{"formula": "clinosafflorite (cobalt diarsenide)", "xc": "DFT-r2SCAN", "ΔEf [eV/atom]": -0.28, "measured": "formation enthalpy -92.1 kJ/mol, or -0.318 eV/atom"}
{"formula": "AgAlS2", "sg": "P-4m2", "xc": "DFT-r2SCAN", "theoretical direct band gap [eV]": 2.09, "measured": "AgAlS2 (I-42d): band gap 3.19 eV (single crystal, 300 K, thermoreflectance)"}
{"formula": "LiZn3BO5", "sg": "P21, No. 4", "xc": "DFT-r2SCAN", "ΔEf [eV/atom]": -1.98}
{"formula": "Ag2SnBr6", "sg": "Cm, No. 8", "xc": "DFT-HSE06", "theoretical direct band gap [eV]": 1.76}
{"formula": "Cu3Zn2S5", "sg": "P63/mmc", "xc": "DFT-r2SCAN", "magnetic moment [μB/atom]": 0.00}
{"formula": "CsSbO2", "sg": "C2/c", "xc": "DD-RSH-CAM with spin-orbit coupling", "theoretical energy band gap [eV]": 4.71}
{"formula": "RbGeI3", "sg": "Cc", "xc": "DFT-HSE06", "theoretical direct band gap [eV]": 2.72, "theoretical electronic band gap Eg with SOC included [eV]": 2.48}
{"formula": "BaPtAs", "sg": "P63/mmc, No. 194", "xc": "r2SCAN+rVV10", "formation energy ΔEcp relative to the most competing phases [meV atom⁻¹]": 28, "DOS at the Fermi level [per eV per atom]": 0.78}